According to vdW-DF-cx, orthorhombic B3 N1 O10 Pb3 (space group Pnma) has a calculated VBM–CBM gap of 3.03 eV.
At the revPBE+D3 level, Cs2ZnGe3S8 (space group P21/c) (remark: it relaxed far from the starting structure) shows an atomic volume of 26.9 Å³ per atom. Measurements on Cs2ZnGe3S8 (P21/c) find a volume of 27.55 Å³/atom (293 K, diffraction).